Calculated properties

PET-OMat-S (machine-learned potential) gives PdNi₂AgIn₂ intermetallic (Cmmm, orthorhombic) (remark: without LO-TO splitting) a highest optical phonon frequency at Γ of 229 cm^-1.

LDA gives Cd₃Hg₂ZnSe₆ (cadmium mercury zinc selenide) (P3m1, trigonal) an atomic volume of 26.9 Å3/atom.

PBEsol predicts that RbAlF₄ (rubidium aluminum fluoride) (P4/mbm, tetragonal) has a lattice constant a of 5.123 Å, a cell parameter along the c axis of 6.292 Å, a theoretical density of 3.791 g/cm3 and a mean distance to the closest neighbouring atom of 1.985 Å. Experiment gives it a = 5.125, c = 6.283 Å (diffraction).

GW (G0W0 from r²SCAN) predicts that Rb₂TeO₂F₄ (I4/m, tetragonal) (-2.25% [100] uniaxial strain, lateral dimensions fixed) has a calculated VBM–CBM gap of 7.48 eV.

HSE06+D3 predicts that C₃H₉ClSi (P2₁/m, monoclinic) has a calculated VBM–CBM gap of 7.24 eV.

HSE06 gives Ga2AlB2As5 (R3m) (R3m order with 40% unlike pairs) a calculated VBM–CBM gap of 0.99 eV.

rev-vdW-DF2 predicts that Zr₂NbSe₂Te₄ (P3m1, trigonal) has an E_form of -0.88 eV atom⁻¹.

WC predicts that InGa₂Al₂P₅ (indium gallium aluminum phosphide) (I4̄m2, tetragonal) has a calculated VBM–CBM gap of 1.24 eV.

HSE06 predicts that MgCd3SSe3 (P3m1) (-3% biaxial strain in the (0001) plane) has a calculated minimum direct band gap of 1.909 eV, a strain energy Es of 14.51 meV per atom and an average of the two in-plane principal stresses (tension taken as positive) of -2.794 GPa.

BLYP gives AgCuS (silver copper sulfide) (Cmcm, orthorhombic) a direction-averaged hole mass mh (harmonic mean) of 0.464 m0.

HSE06 gives LiZrPtGa intermetallic (F4̄3m, cubic) a calculated VBM–CBM gap of 1.82 eV.

PET-OMat-S (machine-learned potential) predicts that Ba₄PtP (barium platinum phosphide) (P2/m, monoclinic) has a min. optical phonon freq. at Γ (imag. as negative) of 41.47 cm^-1.

MACE-MPA-0 (machine-learned potential) predicts that ZnAlSbSe (R3m, rhombohedral) has a min. optical phonon freq. at Γ (imag. as negative) of 46.43 cm^-1.

r²SCAN+SOC gives Ag₆CdGe (silver cadmium germanide) (P4/mmm, tetragonal) an atomic volume of 17.6 Å3/atom.

SevenNet-l3i5 (machine-learned potential) gives ScSb₂O₄Cl (P4/mmm, tetragonal) an E_form of -1.96 eV atom⁻¹.

PBEsol gives TiAu2 (I4/mmm) (+1.5% biaxial strain in the (110) plane, other dimensions held) a magnetization M of 0.11 μB per atom.